L12 Pt3Ag [Pm-3m], -1% uniaxial strain along [110]
functional: LAK
atomic volume: 16.6 A^3/atom
measured: unstrained Pt3Ag (Pm-3m): volume = 14.83 Å³/atom (diffraction)

N2VW [Pmm2, #25]
functional: DFT-LDA
atomic volume: 9.1 A^3/atom

ordered In0.75Al0.25N [R3m, #160]
functional: HSE06 hybrid DFT
atomic volume: 14.2 A^3/atom

F2O6P2Se [P-3, #147]
functional: HSE06+D3
atomic volume: 13.1 A^3/atom

CdHg3SeTe3 [R3m]
functional: N12
atomic volume: 33.7 A^3/atom

Co2Ti2Y [Fmmm, #69]
functional: DFT (PBEsol)
atomic volume: 16.3 A^3/atom

Hf2IrMn3 [R-3m, #166]
functional: HSEsol
remark: not the ground state
atomic volume: 16.3 A^3/atom

Al3Ti2 [P4/m, #83]
functional: DFT-LDA
atomic volume: 15.2 A^3/atom

Ir2CdAl [Cmmm]
functional: HSE06 hybrid DFT
atomic volume: 14.9 A^3/atom

AlCaN3Sr2 [P4/mmm, #123]
functional: DFT (PBEsol)
atomic volume: 18.0 A^3/atom

TiRuNiAl [F-43m]
functional: HSE06 hybrid DFT
atomic volume: 13.1 A^3/atom

LiO [P-6m2, #187]
functional: MACE-MPA-0 (machine-learned potential)
atomic volume: 8.9 A^3/atom
measured: LiO (P63/mmc): volume = 8.37 Å³/atom (diffraction)